First-principles data

CdTe (cadmium(II) telluride) by r²SCAN+rVV10 (remark: without LO-TO splitting) -> top zone-centre optical mode 140 cm^-1; vs lab value: highest zone-centre phonon 141 cm⁻¹ (Raman scattering)